At the HSE06@PBE level, rock-salt NaCl (P = 4 GPa) shows a calculated bandgap of 7.03 eV. When NaCl (Fm-3m) at ambient pressure is measured, the band gap is 8.97 eV.

According to DFT-PBEsol, hexagonal CdTe has a calculated bandgap of 0.68 eV. In the lab, CdTe (P63mc) shows a band gap of 1.47 eV (film, UV-Vis absorption).

According to HSE06@PBE, rhombohedral AlBN₂ (space group R3m) has a calculated bandgap of 4.46 eV.

According to DFT (LDA), Li2CN2 (space group I4/mmm) (+5.4% shear strain between [100] and [001]) has a calculated bandgap of 3.45 eV.

At the DFT-PBEsol level, rhombohedral Li₄SeS (space group R3̄m) (1/1 SL) shows a calculated bandgap of 2.83 eV.

According to PBE+D3, ZnSiN2 (space group R-3m) (-1.5% uniaxial strain along [1-100]) has a calculated bandgap of 2.30 eV.

At the hybrid DFT (HSE06) level, sphalerite-type CdSe shows a calculated bandgap of 1.50 eV. Experimentally, CdSe (F-43m) has a band gap of 1.7 eV (sphalerite, 300 K, direct).

According to hybrid DFT (HSE06), rhombohedral HfGeN₂ (space group R3m) has a calculated bandgap of 1.07 eV.